[PBE] paraelectric CsH2PO4: calculated density = 3.083 g/cm³, average nearest-neighbour interatomic distance = 1.486 Å, unit-cell parameter a = 4.975 Å, b lattice parameter = 6.462 Å, unit-cell parameter c = 8.018 Å, β (conventional cell) = 106.1 degrees [experimental value: density 3.2 g/cm³ (monoclinic), a = 7.912, b = 6.383, c = 4.88 Å (X-ray diffraction, on the paper's own axes)]
[PET-OMAD-S (machine-learned potential)] Al5As4Sb [R3m]: c44 = 29.78 GPa, Poisson's ratio (Voigt–Reuss–Hill average) = 0.274, empirical Vickers hardness estimate = 4.983 GPa, longitudinal wave velocity of the polycrystalline aggregate = 5.254 km s⁻¹, isotropic aggregate VS = 2.931 km s⁻¹, θD from the mean sound velocity = 336.6 K
[WC] BaCa3F4Cl4 [I4mm]: me* = 0.68 m₀
[HSE06@PBE] Cs2O(11-20) [R-3m], 6.4 Å slab: calculated minimum direct band gap = 1.877 eV [experimental value: bulk Cs2O (R-3m): smallest direct gap 2.2 eV (powder, 4.2 K, optical absorption)]
[HSE06@PBE] GaN, (001) slab, ≈8-Å-thick layer: calculated energy band gap = 1.37 eV
[PET-OMat-S+D3(BJ) (machine-learned potential)] HfZr2GeSi2N8 [Pm] (remark: doubtful: the cell and its end members may not have kept one structure): alloy formation enthalpy from the Pm parent compounds HfGe3Si2N8 and HfZr3Si2N8 = 10.28 meV atom⁻¹
[HSEsol] SnPtS2TeSe, sheet (remark: doubtful: it includes the strain energy of another functional's geometry): mixing energy relative to isostructural SnPtS2Se2 and SnPtS2Te2 sheets = 1.501 meV atom⁻¹
[r2SCAN+rVV10] Hf2TaNbWC5 [Cm] (remark: doubtful: it includes the strain energy of another functional's geometry): alloy formation enthalpy from the C2/m parent compounds Hf2TaNb2C5 and Hf2TaW2C5 = 0.409 meV atom⁻¹
[PBE] ordered Bi2Sb2Te1.5Se1.5 [Cm]: average bond length from Bi to its 3 closest atoms = 3.015 Å, average bond length from Sb to its 3 closest atoms = 2.959 Å
[r²SCAN] Cs3CuO [P6_3/mmc]: calculated energy band gap = 1.70 eV
[PET-OMat-S (machine-learned potential)] beta-ZrSi [Cmcm], neutral H interstitial, 24-atom cell, Si-rich: energy of formation = 0.07 eV
[PBE] delta-AuSn(10-10) [P6_3/mmc], 11.3 Å slab: E_vac − EF = 4.26 eV
[r²SCAN] wurtzstannite Cu2MnGeS4: atomic volume = 19.0 Å³/atom
[PBEsol] ordered Sn0.5Si0.5O2 [Pc]: calculated density = 3.721 g/cm³, average nearest-neighbour interatomic distance = 1.740 Å, unit-cell parameter a = 5.496 Å, b lattice parameter = 8.061 Å, unit-cell parameter c = 4.247 Å, β (conventional cell) = 90.75 degrees
[r2SCAN+rVV10] Al2Se3 [Cc], Sb substituting for Se (site 1 of 3), 16.7% Sb (remark: doubtful): net spin magnetization integrated over the cell = 1 Bohr magnetons
[r2SCAN+D3(BJ)] ZnSiO3 [Imm2], N_{O} center (site 3 of 4), on 1 of 30 sublattice sites (remark: doubtful: it includes the strain energy of another functional's geometry): ΔE_sub = 4.40 eV